{"formula": "khatyrkite (Al2Cu)", "case": "at p = 1.5 GPa", "xc": "EAM (force field)", "volume [Å³ per atom]": 14.6, "measured": "Al2Cu (I4/mcm) at ambient pressure: volume = 14.96 Å³/atom (diffraction)"}
{"formula": "AlB3N4", "sg": "P-43m", "case": "+3.38% shear strain between [110] and [001]", "xc": "PBEsol", "shear modulus (Hill average) [GPa]": 242.8, "Young's modulus (Hill average) [GPa]": 579.2, "energy relative to the unstrained cell [meV/atom]": 7.340, "shear stress [GPa]": 9.974, "Poisson's ratio (Hill average)": 0.193}
{"formula": "TiCu2Al", "sg": "P4mm", "xc": "PET-OMAD-S (machine-learned potential)", "shear modulus (Hill average) [GPa]": 35.99, "Young's modulus (Hill average) [GPa]": 98.66, "elastic constant C11 [GPa]": 151.1, "elastic constant C12 [GPa]": 104.2, "elastic constant C13 [GPa]": 125.5, "elastic constant C33 [GPa]": 132.1}
{"formula": "Al2 B1 Ga1 N4", "sg": "No. 82", "xc": "PBEsol", "density [g/cm³]": 4.218, "mean distance to the nearest neighbour [Å]": 1.726, "lattice constant a [Å]": 4.233, "lattice constant c [Å]": 8.373, "mean distance from the B site to its 4 nearest neighbours [Å]": 1.617}
{"formula": "LiF (lithium fluoride)", "xc": "LDA", "volume [Å³ per atom]": 7.5, "measured": "volume = 8.17 Å³/atom (diffraction)"}
{"formula": "HfWTiC3", "sg": "P3m1", "xc": "PBEsol", "bulk modulus [GPa]": 299}
{"formula": "HfSiC2", "sg": "P-4m2", "xc": "PW91", "shear modulus (Hill average) [GPa]": 44.47, "Young's modulus (Hill average) [GPa]": 122.5, "elastic constant C11 [GPa]": 310.2, "elastic constant C12 [GPa]": 58.91, "elastic constant C13 [GPa]": 122.5, "elastic constant C33 [GPa]": 275.4}
{"formula": "B6 Mo1 Nb2", "sg": "No. 166", "xc": "PBE", "energy of formation [eV per atom]": -0.59}
{"formula": "Al1 Ge1 H1 Sr1", "sg": "No. 156", "xc": "PET-OMAD-S (machine-learned potential)", "volume [Å³ per atom]": 18.7}
{"formula": "As2 B1 Ga1", "sg": "No. 160", "case": "(0001) in-plane biaxial strain of -2.25%", "xc": "PBE0", "calculated smallest direct gap [eV]": 2.005}
{"formula": "Ag1 Nb3", "sg": "No. 65", "xc": "PBE", "density of states within about 0.2 eV of the Fermi level [states/eV per atom]": 0.760, "mean Fermi velocity [10⁵ m/s]": 4.336}
{"formula": "zinc-blende boron monoarsenide", "case": "(001) in-plane biaxial strain of +1.5%", "xc": "PBEsol", "mean electron mass [electron masses]": 0.30}
{"formula": "La1 Li1 Si1", "sg": "No. 194", "xc": "PBEsol", "shear modulus (Hill average) [GPa]": 42.61, "Young's modulus (Hill average) [GPa]": 102.8, "elastic constant C11 [GPa]": 122.2, "elastic constant C12 [GPa]": 27.79, "elastic constant C13 [GPa]": 36.78, "elastic constant C33 [GPa]": 84.00}
{"formula": "cubic antiperovskite MgCNi3", "case": "at p = 6 GPa", "xc": "PBE", "calculated band gap [eV]": 0.00, "measured": "MgCNi3 (Pm-3m) at ambient pressure: band gap = 0 eV (a metal, no gap)"}
{"formula": "Al1 N1 Sc3", "sg": "No. 221", "xc": "PET-MAD-S 1.6 (machine-learned potential)", "energy of formation [eV per atom]": -1.23}
{"formula": "ordered Hf0.5Ti0.5N", "sg": "No. 160", "xc": "PBEsol", "bulk modulus [GPa]": 206}